Computed values

triclinic MnBi2Se4 (space group P-1, No. 2) was studied in r2SCAN (remark: not the ground state), where its lattice constant a equals 4.079 Å, its lattice constant b equals 6.967 Å and its lattice constant c equals 14.19 Å.
monoclinic ordered Hf0.5Zr0.5S2 (space group C2/m, No. 12) was studied in LDA (remark: doubtful: it includes the strain energy of another functional's geometry), where its formation energy equals -1.70 eV per atom.
Within r2SCAN, tetragonal Ba2FeNbO6 (space group P4/mmm, No. 123) (remark: not the ground state) is found to have a density of states within about 0.4 eV of the Fermi level of 0.136 states/eV per atom, a spin polarisation near the Fermi level of -51.89 % and a largest spin moment on one atom of 3.824 μB.
Within r2SCAN, rhombohedral ordered Sc0.5Al0.5N (11-20) (space group R3m, No. 160) (t_film = 8.2 Å) is found to have an electron affinity of 2.04 eV.
The neutral point defect V_Si (site 5 of 5) in trigonal NbSi5C6 (space group P3m1, No. 156) (cell size N_atoms = 48) was studied in GFN1-xTB (tight binding), where its density of states within about 0.4 eV of the Fermi level equals 0.294 states/eV per atom.
Within PBEsol, cubic Ni2Si (space group Fm-3m, No. 225) is found to have a density of states within about 0.2 eV of the Fermi level of 0.708 states/eV per atom and a mean Fermi velocity of 4.357 10⁵ m/s.
The neutral point defect Ge_i in trigonal GeSi5 (space group P3m1, No. 156) (Ge-rich case, periodic cell with 36 atoms) was studied in SevenNet-0 (machine-learned potential), where its formation energy equals 2.47 eV.
tetragonal CuIn2Te4 (space group I-4, No. 82) was studied in PBEsol, where its lattice constant a equals 5.988 Å and its lattice constant c equals 11.99 Å.
rock-salt LiCl (space group Fm-3m) was studied in r2SCAN+D3(BJ), where its volume equals 15.9 Å³ per atom. As measured, LiCl (Fm-3m) has a volume of 17.00 Å³/atom (diffraction).
trigonal TaSi3C4 (space group P3m1, No. 156) was studied in PBEsol, where its volume equals 11.3 Å³ per atom.
A neutral I vacancy in NaI (space group Fm-3m) (32-atom cell, Na-rich) was studied in LDA (remark: doubtful: it includes the strain energy of another functional's geometry), where its formation energy equals 1.21 eV.
Within PBE, hexagonal ZrWN2 (11-20) (space group P-6m2, No. 187) (t_film = 7.3 Å) is found to have a surface energy of 0.91 J/m².
Within PBEsol, the point defect Sr_La in hexagonal LaCrGe3 (space group P63/mmc, No. 194) (16.7% Sr doping) is found to have a lattice constant a of 6.129 Å, a lattice constant c of 5.668 Å, a mean distance from the doped site to its 12 nearest neighbours of 3.142 Å and a change in volume per atom of 0.387 %.
Within HSE06@PBE, trigonal ordered ZnS0.5Se0.5 (11-20) (space group P3m1, No. 156) (t_film = 3.9 Å) is found to have a calculated band gap of 3.94 eV.
rhombohedral Hf2CH (10-10) (space group R-3m, No. 166) (t_film = 5.7 Å) was studied in LDA, where its density of states within about 0.2 eV of the Fermi level equals 0.561 states/eV per atom.
cubic Mn3AlC (space group Pm-3m, No. 221) was studied in PW91, where its density of states within about 0.4 eV of the Fermi level equals 0.809 states/eV per atom, its spin polarisation near the Fermi level equals -27.65 % and its largest spin moment on one atom equals 1.235 μB. As measured, Mn3AlC (Pm-3m) has an ordered moment of 1.25 μB (perovskite type, for Mn).